Computed values

| Formula | Symmetry | Case | measured | Theory | Remark | Result |
|---|---|---|---|---|---|---|
| Sc-doped wurtzite GaN with Sc on 33.3% of cation sites, confined to alternate (0001) planes | - | Ga32Sc16N48 periodic cell, no epitaxial constraint, relaxed lattice | - | r2SCAN+rVV10 | - | lattice constant a 3.294 Å; lattice constant c 5.229 Å |
| full-Heusler Ni2HfSn | - | - | a = 6.24 Å (diffraction) | r²SCAN | - | lattice constant a 6.227 Å |
| PdAsS | P213 | - | a = 5.949 Å | r²SCAN | - | lattice constant a 5.992 Å |
| polar orthorhombic (Pca21) HfO2 with Lu on 6.25% of the cation sites and Nb on 6.25% of the cation sites | - | stress-free, one quasi-random Hf28Lu2Nb2O64 cell | - | PBEsol | not checked against measurements | lattice constant a 5.232 Å; lattice constant b 5.021 Å; lattice constant c 5.047 Å |
| wz-GaN:Zn,Hf with 16.7% Zn and 16.7% Hf as percentages of all cation sites | - | (0001) thin film under 0% biaxial strain, one quasirandom Ga32Zn8Hf8N48 supercell | - | LDA | not checked against measurements | lattice constant a 3.230 Å; lattice constant c 5.172 Å |
| rock salt AlN with Be on 8.33% of the cation sites and O on 8.33% of the anion sites | - | stress-free, one quasi-random Al44Be4N44O4 cell | - | r²SCAN | not checked against measurements | lattice constant a 4.024 Å |
| wz-AlN:Sr,Hf with 8.33% Sr and 8.33% Hf as percentages of all cation sites | - | zero pressure, one Al40Sr4Hf4N48 SQS | - | r2SCAN+rVV10 | not checked against measurements | lattice constant a 3.215 Å; lattice constant c 5.089 Å |
| rutile TiO2 with 1 Ti replaced by Mg and 1 oxygen vacancy in a supercell of 8 formula units | - | fully strained (110) epilayer on RuO2, lowest-energy configuration sampled, SG P1, axes as in ideal rutile, a ≤ b | - | PBEsol | not checked against measurements; for one orientation of the dopants | lattice constant a 4.510 Å; lattice constant b 4.515 Å; lattice constant c 3.094 Å; volume per formula unit 31.46 Å³; largest deviation of a cell angle from 90° 2.7 degrees |
| wurtzite AlN with Mg on 8.33% of the cation sites and Zr on 8.33% of the cation sites | - | (0001) film at +1% biaxial strain, one quasi-random Al40Mg4Zr4N48 cell | - | r2SCAN+rVV10 | not checked against measurements | lattice constant a 3.206 Å; lattice constant c 4.965 Å |
| cerium-doped wurtzite Zn0.67Mg0.33O (4.17% of the cation sites) with 4.17% compensating cation vacancies | - | zero pressure, one Zn28Mg16Ce2O48 SQS | - | PBEsol | not checked against measurements | lattice constant a 3.296 Å; lattice constant c 5.080 Å |
| polar orthorhombic (Pca21) HfO2 with Al on 6.25% of the cation sites and compensating vacancies on 1.56% of the O sites | - | (111) thin film under 0% biaxial strain, one quasirandom Hf30Al2O63 supercell | - | LDA | not checked against measurements | lattice constant a 5.167 Å; lattice constant b 4.961 Å; lattice constant c 4.976 Å |
| wurtzite GaN with Li on 12.5% of the cation sites and Ti on 25% of the cation sites | - | stress-free, one quasi-random Ga30Ti12Li6N48 cell | - | r2SCAN+rVV10 | not checked against measurements | lattice constant a 3.230 Å; lattice constant c 5.092 Å |